Computed values

r²SCAN run on strontium magnesium molybdenum nitride SrMg2MoN4 [Pmn21] finished: average partial charge on strontium by Bader partitioning = 1.50 e, average partial charge on magnesium by Bader partitioning = 1.70 e, average partial charge on molybdenum by Bader partitioning = 2.22 e, average partial charge on nitrogen by Bader partitioning = -1.78 e
r2SCAN+rVV10 run on distrontium nitride [P-3m1] finished: bare Drude plasma energy = 2.66 eV, lowest bare plasma energy over all polarisations = 1.03 eV, position of the lowest plasmon resonance = 1.30 eV, interband threshold energy Eib = 1.57 eV, width of the transparent window on the high-energy side of the plasmon = 0.27 eV, solar absorptance of an opaque sample = 69 %
r2SCAN+U run on KVO5As [Pna21] finished: V/N = 14.3 Å^3/atom [lab value: volume = 14.31 Å³/atom (150 K, diffraction)]
r²SCAN run on Mg3Hf2Ni2 [Cmmm] finished: hyperbolic spectral bandwidth Δ(ħω) = 0.00 eV, average imaginary part of the interband relative permittivity (800–2500 nm) = 43